DFT results

We ran DFT (r2SCAN) on SrAgSb (P63/mmc) and found that its D_calc is 6.132 g/cm3, its average nearest-neighbor distance is 3.010 Å, its lattice parameter a is 4.779 Å, its unit-cell parameter c is 8.688 Å and its mean distance between the strontium site and the 14 closest atoms is 3.630 Å. When it is measured, a = 4.762, c = 8.532 Å (diffraction).